formula; theory; computed VBM–CBM gap [eV]; lab value
hcp tantalum metal; r²SCAN; 0.00; Ta (Im-3m): band gap = 0 eV (a metal, no gap)